DFT results

AlGaIn2O6 in No. 8, (100) in-plane biaxial strain of -3.6% by SevenNet-l3i5 (machine-learned potential) => strain energy 18.04 meV/atom, average of the two in-plane principal stresses (tension taken as positive) -6.661 GPa
ordered Ti0.5Hf0.5 in No. 25 by PBEsol => electronic DOS in a window of about ±0.2 eV centered on the Fermi energy 0.896 states/eV per atom
CLi6Te in No. 187 by PBE (remark: without LO-TO splitting) => top zone-centre optical mode 533 cm^-1
BiO3Ti in No. 160 by AM05 (remark: doubtful: it includes the strain energy of another functional's geometry) => ΔH_f -2.1 eV per atom
InS in No. 160 by PBE+D3 => average volume per atom 27 A^3/atom; vs experimental value: InS (Pnnm): volume 23.29 Å³/atom (diffraction)
ordered Ge0.8Si0.2 in No. 74, (010) in-plane biaxial strain of -3% by GFN1-xTB (tight binding) => average volume per atom 23 A^3/atom
CoMo2S4 in No. 12, (001) in-plane biaxial strain of +1.5% by PBEsol => cell parameter a 12.34 angstrom, cell parameter along the b axis 3.207 angstrom, unit-cell edge length c 5.800 angstrom, ρ 6.062 g cm⁻³, ⟨d_NN⟩ 2.305 angstrom, minimum first-shell coordination distance d_min of S 2.257 angstrom; vs experimental value: CoMo2S4 (C2/m): a = 13.091, b = 3.277, c = 5.897 Å (diffraction, on the paper's own axes)
tetragonal BaO3Ti by PBE => average volume per atom 13 A^3/atom; vs experimental value: volume 12.81 Å³/atom (298 K, diffraction)
CoAu2CuSn4 in P2/m, +1.5% uniaxial strain along [001] by r2SCAN => cell parameter a 5.284 angstrom, cell parameter along the b axis 4.146 angstrom, unit-cell edge length c 7.302 angstrom, ρ 10.29 g cm⁻³, ⟨d_NN⟩ 2.630 angstrom, minimum first-shell coordination distance d_min of Co 2.622 angstrom
Al5Ta in No. 182 by PBE => average volume per atom 16 A^3/atom
CeCuSn in No. 186, constrained to the CeAgSn lattice by PBEsol => net spin moment 0.3 Bohr magnetons per atom; vs experimental value: unstrained CeCuSn (P63mc): saturation moment per atom 0.3333 μB (in a saturating field, 5 K, VSM magnetisation at 80 kOe)
AuGaMg in No. 189, (11-20) in-plane biaxial strain of +2% by r2SCAN => strain perpendicular to the (11-20) plane -1.437 %